crystal	space group	case	observed	method	remark	highest zone-center phonon frequency [cm⁻¹]
LiInTe2	P3m1	+0.75% biaxial strain in the (0001) plane	-	PW91	without LO-TO splitting	326
MgAgSb	F-43m, No. 216	-	-	r²SCAN	without LO-TO splitting	171
NbWO5	I4mm, No. 107	-	-	SevenNet-l3i5 (machine-learned potential)	without LO-TO splitting	800
SrTiO3	R3m, No. 160	-	SrTiO3 (cubic perovskite, Pm-3m): highest zone-centre phonon 546 cm⁻¹ (earlier experimental reports)	GGA-PBEsol	without LO-TO splitting	544
LuGa3O6	R3, No. 146	-	-	GGA-PBE	without LO-TO splitting	626
ordered In0.5Al0.5N	R3m, No. 160	at 8 GPa	-	GGA-PBEsol	without LO-TO splitting	763
CsCl-type RuSi	-	-1.5% biaxial strain in the (110) plane	-	GGA-PBEsol	without LO-TO splitting	290
CaSnZr2O6	P4/mmm, No. 123	-	-	MACE-MPA-0 (machine-learned potential)	without LO-TO splitting	771
cubic GaN	-	on the lattice of AlN	unstrained GaN (F-43m): highest zone-centre phonon 552 cm⁻¹	AM05	without LO-TO splitting	614
CSi3O8	P3m1	-	-	GGA-PBEsol	without LO-TO splitting	1343
YGaAl2N4	P3m1	-2% uniaxial strain along [0001]	-	GGA-PBE	without LO-TO splitting	798
As4N3F3	C2/m, No. 12	-	-	SevenNet-0 (machine-learned potential)	without LO-TO splitting	683
CdBeSSe	R3m, No. 160	-	-	PET-OMat-S (machine-learned potential)	without LO-TO splitting	511
MgCuP	Pnma, No. 62	+1% biaxial strain in the (100) plane	-	SevenNet-l3i5 (machine-learned potential)	without LO-TO splitting	289
rock-salt LaAs	-	at 2 GPa	-	PET-OMat-S (machine-learned potential)	without LO-TO splitting	120
Ca3Cd	Fm-3m, No. 225	-	-	GGA-PBE	without LO-TO splitting	177
Mg3CdZn2Se6	P3m1, No. 156	-	-	PET-OMat-S (machine-learned potential)	without LO-TO splitting	311
Fe4CoNi3	I4/mmm, No. 139	-	-	SevenNet-0 (machine-learned potential)	without LO-TO splitting	289
RuCoPtAl3	P4mm, No. 99	-	-	PET-OMat-S (machine-learned potential)	without LO-TO splitting	380
Ru3Rh	Pm-3m, No. 221	-	-	PET-OMat-S (machine-learned potential)	without LO-TO splitting	169
rock-salt ScSb	Fm-3m, No. 225	+2% uniaxial strain along [001]	-	revPBE	without LO-TO splitting	204
MgS	P63mc	-2.25% biaxial strain in the (11-20) plane, other dimensions held	unstrained MgS (Fm-3m): highest zone-centre phonon 240 cm⁻¹ (infrared spectroscopy)	GGA-PBEsol	without LO-TO splitting	410
AlSb	Cmcm, No. 63	-1.5% uniaxial strain along [010]	unstrained AlSb (F-43m): highest zone-centre phonon 319 cm⁻¹ (infrared reststrahlen reflectivity)	PET-OMat-S (machine-learned potential)	without LO-TO splitting	236
spinel CdCr2S4	Fd-3m	-0.5% biaxial strain in the (001) plane	unstrained CdCr2S4 (cubic spinel, Fd-3m): highest zone-centre phonon 396 cm⁻¹ (single crystal, Raman scattering)	r²SCAN	without LO-TO splitting	389
C	Fd-3m	-	highest zone-centre phonon 1332 cm⁻¹ (diamond, single crystal, Raman)	GGA-PBE	without LO-TO splitting	1291
ZrSiO4	F-43m, No. 216	at 5 GPa	ZrSiO4 (zircon, tetragonal, I41/amd) at ambient pressure: highest zone-centre phonon 1008 cm⁻¹ (Raman spectroscopy)	rigid-ion Morse (force field)	without LO-TO splitting	1156
ordered Sn0.75Si0.25Se2	Immm, No. 71	-	-	MACE-MPA-0 (machine-learned potential)	without LO-TO splitting	255
TiNbRu4RhAl3	Amm2, No. 38	-	-	PET-OMat-S (machine-learned potential)	without LO-TO splitting	331
3C-SiC	-	+2% biaxial strain in the (111) plane	unstrained SiC (3C (zinc blende), F-43m): highest zone-centre phonon 797.5 cm⁻¹ (292 K, FTIR reflectance)	GGA-PBEsol	without LO-TO splitting	775
Ru2CoRh	Pmm2, No. 25	-	-	PET-OMat-S (machine-learned potential)	not the ground state; without LO-TO splitting	253
KCaZrBiO6	F-43m	-	-	AM05	without LO-TO splitting	800
ordered Sn0.25Si0.75	P-4m2, No. 115	+1.5% biaxial strain in the (001) plane	-	PET-OMat-S (machine-learned potential)	without LO-TO splitting	434